DFT results

Q: What does HISS give for neutral Va_H in Cu2PtC6N8H6 (space group P-3m1, No. 164) (supercell of 69 atoms) (remark: doubtful)?
A: The calculated maximum gap around the Fermi energy is 3.365 eV.

Task: estimate the PBEsol result for neutral Va_Sr in Sr2HgO2Br2 (space group C2/m, No. 12) (supercell of 28 atoms) (remark: doubtful: the moment doesn't fit the electron count, so bands are partly filled on this k-mesh).
Answer: calculated maximum gap around the Fermi energy 3.146 eV and calculated energy gap between occupied and unoccupied states 0.000 eV

Q: What does HSE06 give for neutral H_i in CdHgZnS3 (space group Pmm2, No. 25) (supercell of 24 atoms)?
A: The calculated maximum gap around the Fermi energy is 1.489 eV and the calculated energy gap between occupied and unoccupied states is 0.000 eV.

Q: What does TASK give for ordered W0.5Mo0.5STe (space group Pm, No. 6)?
A: The calculated maximum gap around the Fermi energy is 0.845 eV and the calculated energy gap between occupied and unoccupied states is 0.845 eV.

Task: estimate the r²SCAN result for neutral Va_Pb (site 4 of 7) in Pb7S5SeTe (space group Cm, No. 8) (supercell of 42 atoms).
Answer: calculated maximum gap around the Fermi energy 0.850 eV and calculated energy gap between occupied and unoccupied states 0.000 eV

Task: estimate the r²SCAN result for La_Ca in CaAgTaS4 (space group Cmcm, No. 63) (1-in-4 replacement).
Answer: calculated maximum gap around the Fermi energy 2.075 eV and calculated energy gap between occupied and unoccupied states 0.000 eV

Task: estimate the HSE06 result for Al7P2As5 (space group Cm, No. 8).
Answer: calculated maximum gap around the Fermi energy 2.088 eV and calculated energy gap between occupied and unoccupied states 2.088 eV

Q: What does HSE06 give for Ni substituting for Li in LiFeSiO4 (space group Pc) (1 in 4)?
A: The calculated maximum gap around the Fermi energy is 1.798 eV, the calculated energy gap between occupied and unoccupied states is 1.798 eV, the total magnetic moment per cell is 21 μB and the largest local spin magnetic moment μ_spin is 4.014 μB.

Task: estimate the DD-RSH-CAM result for Be_Mg (next to 1 S and 3 Se) in ordered Mg0.4Cd0.6S0.4Se0.6 (space group Cm, No. 8) (1-in-6 replacement).
Answer: calculated maximum gap around the Fermi energy 2.592 eV and calculated energy gap between occupied and unoccupied states 2.592 eV

Task: estimate the HSE06 result for a sheet of ScOCl.
Answer: calculated maximum gap around the Fermi energy 5.998 eV and calculated energy gap between occupied and unoccupied states 5.998 eV

Task: estimate the DD-PBE0 result for Sb4O5Br2 (space group P2_1/c, No. 14).
Answer: calculated maximum gap around the Fermi energy 3.639 eV and calculated energy gap between occupied and unoccupied states 3.639 eV
When it is measured, the band gap is 3.4 eV (powder, UV-vis absorption edge).

Q: What does HISS give for Sb_P (site 1 of 2) in SrV2P4O14 (space group P-1, No. 2) (1-in-8 replacement) (remark: doubtful)?
A: The calculated maximum gap around the Fermi energy is 3.532 eV.